InBNSb [R3m] by DFT-PBEsol => c33 218.3 GPa, c44 32.01 GPa, orientationally averaged unscreened plasma frequency 2.308 eV, direction-averaged resistivity scaling figure of merit (ρ_0λ) 49.74 10⁻¹⁶ Ω m², in-plane ρλ product 40.91 10⁻¹⁶ Ω m², Hill-averaged Poisson ratio 0.284
L12 Pd3Ti, +0.8% uniaxial strain along [001] by DFT-PBEsol => room-temperature resistivity 11.9 micro-ohm cm
dolomite C2CaMgO6, at 8 GPa by DFT-PBEsol => cell volume per atom 9.9 Å³ per atom; vs observed: C2CaMgO6 (R-3) at ambient pressure: volume 10.69 Å³/atom (diffraction)
trigonal ordered In0.5Ga0.5N [#156], -1.2% biaxial strain in the (0001) plane by DFT-PBEsol => c13 99.72 GPa, c33 332.4 GPa, c44 57.83 GPa, strain energy 4.167 meV atom⁻¹, mean biaxial stress (tension positive) -3.771 GPa, Hill-averaged Poisson ratio 0.311
cubic diamond (carbon), at 10 GPa by MEAM (force field) => cell volume per atom 5.5 Å³ per atom; vs observed: C (Fd-3m) at ambient pressure: volume 5.67 Å³/atom (323 K, diffraction)
tetragonal HgNa2S2 [#139] by SevenNet-0 (machine-learned potential) => lowest Γ-point phonon frequency excluding acoustic modes (imaginary reported as negative) 35.84 cm⁻¹
monoclinic ordered Mg0.5Cd0.5Te [#8] by DFT-PBEsol => v_t (polycrystal) 1.589 km s⁻¹, θ_D^el 164.6 K
PtAu [P4/mmm] by DFT-PBE => cell volume per atom 16.7 Å³ per atom
trigonal ordered ZnS0.5Te0.5 [#156], -1% biaxial strain in the (0001) plane by DFT-PBEsol => lattice parameter a 3.995 Å, unit-cell parameter c 6.684 Å, calculated density 5.219 g cm⁻³, ⟨d_NN⟩ 2.390 Å, shortest Te nearest-neighbour distance 2.552 Å, maximum first-shell Te–neighbour separation r_max 2.628 Å
3C-silicon carbide, -1.6% uniaxial strain along [110] by Tersoff (force field) => cell volume per atom 10.2 Å³ per atom; vs observed: unstrained SiC (F-43m): volume 10.35 Å³/atom (diffraction)
hexagonal AuBaSb [#194] by DFT-PBEsol => c44 26.01 GPa, Hill-averaged Poisson ratio 0.263, longitudinal wave velocity of the polycrystalline aggregate 3.275 km s⁻¹, v_t (polycrystal) 1.859 km s⁻¹, θ_D^el 198.0 K
tetragonal Al2InP3 [#119] by DFT-PBEsol => calculated density 3.296 g cm⁻³, ⟨d_NN⟩ 2.401 Å, lattice parameter a 3.963 Å, unit-cell parameter c 16.79 Å, mean distance d_avg of the 4 nearest atoms from the P site 2.427 Å
RbO [P63/mmc] by PET-OMAD-S (machine-learned potential) => cell volume per atom 20.5 Å³ per atom
bcc sodium by DFT-PBEsol => DOS within ~0.2 eV of E_F 0.458 states/eV per atom, average electron speed at the Fermi level 10.70 10⁵ m/s, orientationally averaged unscreened plasma frequency 6.035 eV, direction-averaged resistivity scaling figure of merit (ρ_0λ) 13.95 10⁻¹⁶ Ω m²; vs observed: plasma energy 5.7 eV (by fitting optical data)
α-GeTe [R3m], +2% biaxial strain in the (11-20) plane by DFT (LDA) => cell volume per atom 27.2 Å³ per atom; vs observed: unstrained GeTe (Fm-3m): volume 27.27 Å³/atom (diffraction)
WSi [Pm-3m] by DFT-PBE => DOS within ~0.2 eV of E_F 1.084 states/eV per atom, average electron speed at the Fermi level 4.742 10⁵ m/s, orientationally averaged unscreened plasma frequency 8.129 eV, direction-averaged resistivity scaling figure of merit (ρ_0λ) 4.414 10⁻¹⁶ Ω m²
zinc-blende BeSe [F-43m], at 4 GPa by PET-OMAD-S (machine-learned potential) => B_0 92 GPa; vs observed: BeSe (zincblende, F-43m) at ambient pressure: bulk modulus 92 GPa
rhombohedral Ge2SiTa [#166] by PET-MAD-S 1.6 (machine-learned potential) (remark: doubtful: it relaxed to a cell whose proportions differ from the given one's by over 8%; without LO-TO splitting) => highest optical phonon frequency at Γ 298 cm⁻¹
rhombohedral trinickel diselenide [#155], on the lattice of Ni3S2 by DFT-PBE => calculated bandgap energy 0.00 eV
tetragonal potassium bifluoride by PET-OMAD-S (machine-learned potential) (remark: without LO-TO splitting) => highest optical phonon frequency at Γ 1630 cm⁻¹; vs observed: highest zone-centre phonon 1450 cm⁻¹ (infrared absorption between 90 and 293 K)
trigonal As2CaMg2 [#164] by DFT-PBEsol => calculated density 3.452 g cm⁻³, ⟨d_NN⟩ 2.722 Å, lattice parameter a 4.338 Å, unit-cell parameter c 7.041 Å, average distance from As to its 7 nearest neighbors 2.828 Å; vs observed: density 3.4 g/cm³ (Al2CaSi2 type, X-ray density), a = 4.34, c = 7.13 Å (Al2CaSi2 type, X-ray diffraction)
AlB2-type scandium diboride [#191] by DFT-PBEsol => B_0 201 GPa; vs observed: bulk modulus 196 GPa (powder, high-pressure X-ray diffraction)
hexagonal Ag2AuPd [#187], on the lattice of AuAg2In by AM05 (remark: doubtful) => DOS within ~0.2 eV of E_F 0.372 states/eV per atom, average electron speed at the Fermi level 8.901 10⁵ m/s
tetragonal ordered Cd0.5Zn0.5S [#115] by DFT-PBEsol => harmonic average of the effective mass of holes over crystal directions 0.310 m_e, G_H 24.08 GPa, Young's modulus E in the Hill approximation 64.82 GPa, c11 108.6 GPa, c12 38.55 GPa